Simulation summary

Within r²SCAN, a (001)-oriented surface of potassium gold chloride KAuCl4 (P21/c) (18.1 Å film) is found to have a mean NN distance of 2.445 angstrom, a slab thickness between the outermost nuclei of 16.56 angstrom and a min. internuclear distance of 2.294 angstrom. Within r²SCAN, a (110)-oriented surface of Mg-Zr-Co compound MgZr3Co2 (P4/mmm) (8.6 Å film) is found to have a magnetic moment per atom of 0.22 μ_B/atom. Within HSE, the (001) surface of SrLaCo (Cmcm) (9.8 Å film) is found to have an E_vac − E_F of 2.16 eV. Within DFT-LDA, NbMnRu2 (C2/m) is found to have a magnetic moment per atom of 0.92 μ_B/atom. the Ta-Mn-Cd compound TaMn4Cd (F-43m) was studied in AM05, where its density of states N(E) averaged over approximately E_F ± 0.4 eV equals 1.232 states/eV per atom, its spin polarization near the Fermi level equals 27.06 % and its largest atomic spin magnetic moment equals 0.503 Bohr magnetons. Within WC, the barium calcium sulfide Ba3CaS4 (Cmmm) is found to have a calculated VBM–CBM gap of 2.01 eV. Within SOGGA, a (100)-oriented surface of U-Fe-Sn compound U2Fe2Sn (P4/mbm) (7.2 Å film) is found to have a density of states N(E) averaged over approximately E_F ± 0.2 eV of 1.763 states/eV per atom, a spin polarization near the Fermi level of 21.60 % and a largest atomic spin magnetic moment of 1.468 Bohr magnetons. As replacing Te (As(Te)) (next to 3 Ta) in TaW3Se6Te2 (P3m1) (1 in 6) was studied in r²SCAN (remark: doubtful: it includes the strain energy of another functional's geometry), where its substitutional energy equals 0.52 eV. Within HSE, a neutral Fe-on-Pt antisite in FeCo2PtN (P4/mmm) (30-atom cell) is found to have a total spin moment per cell of 44.59 Bohr magnetons and a largest atomic spin magnetic moment of 3.258 Bohr magnetons. I substituting for Se (site 5 of 5) in ZrPt3Se5Te3 (P3m1) (1 in 15) was studied in DFT-LDA, where its density of states N(E) averaged over approximately E_F ± 0.4 eV equals 0.379 states/eV per atom. CaAu2Si2 (Fmmm) was studied in mBEEF, where its density of states N(E) averaged over approximately E_F ± 0.4 eV equals 0.267 states/eV per atom. ScCuOS (101) (P4/nmm) (9.9 Å film) was studied in r²SCAN-L, where its E_vac − E_CBM equals 3.04 eV. Within r²SCAN, Mg replacing Sc (Mg(Sc)) (site 1 of 3) in scandium indium nitride Sc5In2N7 (C2/m) (1 in 10) is found to have a substitutional energy of 3.48 eV. A film, in (100) orientation, of nickel hafnium arsenide NiHfAs2 (about 10 Å thick (on the ordered crystal's own axes), with Bi for the outermost As) was studied in HSE, where its calculated VBM–CBM gap equals 0.00 eV. Within optPBE-vdW, Au substituting for Rh (site 1 of 4) in Rh8Pt3 (C2/m) (1 in 24) is found to have a density of states N(E) averaged over approximately E_F ± 0.4 eV of 1.548 states/eV per atom. Within HSE, Cu replacing Ru (Cu(Ru)) in W-Ru-Ni compound W2RuNi (P4/mmm) (1 in 8) (remark: doubtful: it includes the strain energy of another functional's geometry) is found to have a substitutional energy of 1.24 eV. Within GAM, In replacing Mn (In(Mn)) (site 2 of 2) in MnSb2Te4 (P-1) (1 in 4) (remark: not the ground state; doubtful: the moment doesn't fit the electron count, so bands are partly filled on this k-mesh) is found to have a total spin moment per cell of 14.7 Bohr magnetons and a largest atomic spin magnetic moment of 4.285 Bohr magnetons. the lanthanum manganese selenide LaMn4Se8 (R-3m) was studied in GGA-PBEsol, where its unit cell dimension a equals 7.034 angstrom and its unit-cell edge length c equals 20.13 angstrom. Within r²SCAN, a (100)-oriented surface of Ta-Pt compound TaPt (Pmma) (16.1 Å film) is found to have a γ_surf of 2.38 J/m2. Within HSE, pyroxene CaZnGe2O6 (001) (7.9 Å film) is found to have an E_vac − E_VBM of 7.59 eV. Within r²SCAN+rVV10, Ga4Se3Te3 (010) (Cm) (4.0 Å film) (remark: doubtful: it includes the strain energy of another functional's geometry) is found to have a γ_surf of 0.37 J/m2. Within PET-OMat-S (machine-learned potential), Ag replacing Cu (Ag(Cu)) in Au-Cu-Bi compound Au5CuBi (P4/mmm) (1 in 4) is found to have a substitutional energy of -0.05 eV. Measurements on bulk Si (4-layer polytype, P63/mmc) find a band gap of 1.2 eV (optical transmission). Within HSE, hexagonal diamond Si (10-11) (P63/mmc) (10.3 Å film, hydrogen-capped) is found to have a calculated VBM–CBM gap of 1.43 eV. A sheet of Cu2STe (P4mm) (3 layers) was studied in rev-vdW-DF2 (remark: doubtful), where its E_vac − E_F equals 6.31 eV.